formula  space group  system  theory  remark  result  experimental value
Sr3V4O9  C2  -  PBE+U  -  mean atomic volume 12.9 A^3/atom  -
Li2TaNbO6  Pmm2  -  GGA-PBEsol  -  ε$_{s}$ 36.5  -
Pt$_{4}$Pd  R-3m, #166  -  GGA-PBE  -  cell length a 2.797 angstrom; lattice constant c 34.38 angstrom; crystallographic density D$_{x}$ 18.97 g/cm^3; average distance from each atom to its closest neighbor 2.792 angstrom; shortest bond length from Pd to its first coordination sphere 2.789 angstrom; longest Pd–neighbour distance in the first coordination sphere 2.797 angstrom  -
Sr$_{2}$HfTiO$_{6}$  I4/m, #87  ε$_{biax}$ = +3% in the (001) plane  GGA-PBEsol  -  ε$_{zz}$ (z normal to the (001) plane) -1.618 %  -
TaVRh$_{2}$  P4/mmm, #123  -  PET-OMat-S (machine-learned potential)  -  formation energy from the elements -0.41 eV/atom  -
TiWNi$_{4}$  C2/m, #12  +2% biaxial strain in (010), no Poisson relaxation  MACE-MPA-0 (machine-learned potential)  -  strain energy per atom 12.79 meV atom⁻¹; avg. in-plane stress (+ = tension) 7.941 GPa  -
InAl$_{7}$N$_{8}$  P4/mmm, #123  -  MACE-MPA-0 (machine-learned potential)  -  mean atomic volume 9.1 A^3/atom  -
Ga$_{4}$Se$_{3}$S  P3m1, #156  -  LDA  -  theoretical direct gap E$_{g}$,dir 0.920 eV  -
Ge5Si9  Cm  -  PET-MAD-S 1.6 (machine-learned potential)  -  elastic Debye temperature θ$_{D}$ 455.1 K  -
BaO$_{2}$ (barium dioxide)  Pnma, #62  3 GPa  r²SCAN  -  mean atomic volume 16.0 A^3/atom  BaO2 (I4/mmm) at ambient pressure: volume 16.52 Å³/atom (diffraction)
Ti$_{2}$N$_{2}$O  Cmc2$_{1}$, #36  -  GGA-PBE  doubtful  hole conductivity effective mass (directional harmonic mean) 1.827 m_e  -
CoAl2Ni  Cm  -  SevenNet-l3i5 (machine-learned potential)  -  wavenumber of the lowest-lying optical phonon at the Brillouin zone centre (negative if imaginary) 158.2 cm^-1  -
ScAl$_{3}$O$_{6}$  Cm, #8  +3.6% biaxial strain in (100), no Poisson relaxation  r²SCAN  doubtful  hole conductivity effective mass (directional harmonic mean) 3.164 m_e  -
WMo$_{3}$S$_{4}$Se$_{4}$  P3m1, #156  shear strain of +3.6% between the [11-20] and [1-100] directions  PBE+D3(BJ)  doubtful: the gap is so narrow that the bands may be inverted  electron band mass 0.63 m_e  -
Pb$_{2}$ZrTiO$_{6}$ (lead zirconate titanate 50/50)  P4mm, #99  ε$_{biax}$ = -1.5% in the (001) plane  GGA-PBEsol  -  ε$_{zz}$ (z normal to the (001) plane) 2.761 %  -
Al2AsSb  P3m1  +1% biaxial strain in the (0001) plane  PET-OMAD-S (machine-learned potential)  -  strain energy per atom 1.942 meV atom⁻¹; avg. in-plane stress (+ = tension) 1.192 GPa  -
VTaO$_{4}$  Cmmm, #65  -  r²SCAN  -  DOS within ~0.2 eV of E$_{F}$ 0.332 states/eV per atom; DOS spin polarization near E$_{F}$ 99.76 %; maximum site-projected spin moment 1.833 μB  -
2H-copper(I) gallium oxide  P6$_{3}$/mmc, #194  -  HSE  -  theoretical direct gap E$_{g}$,dir 3.925 eV  CuGaO2 (Pna21): band gap 1.47 eV (powder, diffuse reflectance absorption edge)
R8 elemental silicon  -  ε$_{biax}$ = -0.5% in the (0001) plane  SevenNet-0 (machine-learned potential)  -  wavenumber of the lowest-lying optical phonon at the Brillouin zone centre (negative if imaginary) 108.3 cm^-1  -
Hg2MgTe3  P3m1  -  GGA-PBEsol  -  crystallographic density D$_{x}$ 6.539 g/cm^3; average distance from each atom to its closest neighbor 2.806 angstrom; cell length a 4.603 angstrom; lattice constant c 11.19 angstrom; mean distance between the magnesium site and the 4 closest atoms 2.793 angstrom  -
Na$_{2}$MoO$_{4}$ (disodium molybdate)  Fd-3m, #227  uniaxially strained by +1% along [001]  PBEsol+U  -  hole conductivity effective mass (directional harmonic mean) 5.845 m_e; strain energy per atom 0.243 meV atom⁻¹; uniaxial stress (+ tensile, − compressive) 0.825 GPa  -
TaSTe  R3m, #160  same cell size and shape as MoSTe  PBE+D3(BJ)  without LO-TO splitting  highest Γ-point phonon frequency 358 cm^-1  -
TiNbAlC  P-6m2, #187  uniaxially strained by +3% along [0001]  GGA-PBEsol  -  DOS within ~0.2 eV of E$_{F}$ 0.343 states/eV per atom; strain energy per atom 9.288 meV atom⁻¹; uniaxial stress (+ tensile, − compressive) 7.088 GPa  -
NdIr$_{3}$B$_{2}$  P6/mmm, #191  uniaxially strained by -2.4% along [11-20]  GGA-PBEsol  -  DOS within ~0.2 eV of E$_{F}$ 1.401 states/eV per atom; DOS spin polarization near E$_{F}$ 77.32 %; maximum site-projected spin moment 3.028 μB; strain energy per atom 8.114 meV atom⁻¹  -
MgZnO$_{2}$  Cm, #8  -  r²SCAN  -  hole conductivity effective mass (directional harmonic mean) 1.111 m_e  -
B1 lead monoselenide  -  +1% biaxial strain in (111), no Poisson relaxation  GFN1-xTB (tight binding)  -  strain energy per atom 3.310 meV atom⁻¹; avg. in-plane stress (+ = tension) 2.003 GPa  -
AgVOSe  Pmm2  -  GGA-PBEsol  -  net magnetic moment μ 0.47 Bohr magnetons per atom  -
Ba$_{3}$PbNb$_{2}$O$_{9}$  P6$_{3}$/mmc, #194  ε$_{biax}$ = +1% in the (0001) plane  HSE06@PBE  -  theoretical direct gap E$_{g}$,dir 4.126 eV  -
AuBiTe$_{2}$O$_{8}$  P2, #3  -  LDA  doubtful  electron band mass 0.71 m_e  -
CdHgZn$_{2}$S$_{4}$  Cm, #8  -  PET-MAD-S 1.6 (machine-learned potential)  -  G$_{VRH}$ 20.75 GPa; Hill-averaged Young's modulus 56.13 GPa; VRH Poisson's ratio 0.353; speed of sound (longitudinal, polycrystalline) 4.158 km/s; transverse acoustic velocity v$_{T}$ in polycrystalline form 1.984 km/s; elastic Debye temperature θ$_{D}$ 235.2 K  -
hexagonal germanium(IV) oxide  -  ε$_{biax}$ = +3% in the (0001) plane  LAK  -  mean atomic volume 14.5 A^3/atom  unstrained GeO2 (P3121): volume 13.54 Å³/atom (298 K, diffraction)
SrMnAsBi  I4/mmm, #139  -  r²SCAN  -  theoretical band gap 0.00 eV  -